Computed values

* As1 Y1 in F-43m: hybrid DFT (HSE06) atomic volume 33.6 Å³ per atom [lab value: As1 Y1 (Fm-3m): volume 24.21 Å³/atom (diffraction)]
* Ag2 S3 Ti1 in Cmce: evGW0 from r²SCAN minimum direct band gap (evGW0) 1.32 eV
* (11-20)-oriented Ag2 Ga1 O3 surface in P63/mcm: DFT (r2SCAN) γ_surf 0.57 J/m²
* Ta2W2Pt in P4/nmm: revTPSS formation energy per atom -0.27 eV per atom
* (001)-oriented Ir5 Ni10 Os1 Te32 surface in C2: the study of adsorption in HSE06 (starting from r²SCAN's structures) hybrid-DFT (HSE06) adsorption energy for *H -0.48 eV, hybrid-DFT (HSE06) adsorption energy for *S 0.39 eV, E_ads(H) − E_ads(S) (HSE06) -0.87 eV
* Al1 Be2 Li1 Te4 in I-42m: DFT (r2SCAN) atomic volume 25.9 Å³ per atom
* Ba7 Cs1 O24 Zr8 in Pm-3m: DFT (r2SCAN) ρ 6.12 g/cm3, energy above the lowest-energy combination of other phases 26 meV/atom, cohesion energy 6.67 eV per atom, DOS at the Fermi level 0.37 per eV per atom
* (100)-oriented Li1 Ni1 Sn1 surface in Pmmn, no spin: DFT (r2SCAN) γ_surf 0.69 J/m²
* Ba1 Pt4 Sb6 in R-3: r²SCAN+rVV10 compression modulus 104 GPa
* Al1 Ba1 Hf1 P3 in Cmcm: r²SCANh computed band gap 0.25 eV
* Cr2B in Fddd, (133) surface: DFT (r2SCAN) γ_surf 3.16 J/m²
* Cr2 F12 Li3 Na3 in Ia-3d: r²SCAN+U (remark: the magnetic order is undecided) magnetic moment 0.30 μ_B/atom
* Pd5 Tl3 in Cmcm: DFT (r2SCAN) magnetic moment 0.00 μ_B/atom
* CdZn3SeS3 in R3m, P on S's site: r²SCAN, against HSE06's band edges EC − ED 2.39 eV, acceptor CTL w.r.t. VBM 0.86 eV, ionisation energy of the defect's deepest level with respect to the closer band edge 0.86 eV
* As1 Ga2 In2 O10 Tl1 in P-1: r²SCAN+rVV10 shear modulus of elasticity 41 GPa, Young's modulus (Y) 108 GPa
* Sc15As8 in P-4m2: DFT (r2SCAN) compression modulus 89 GPa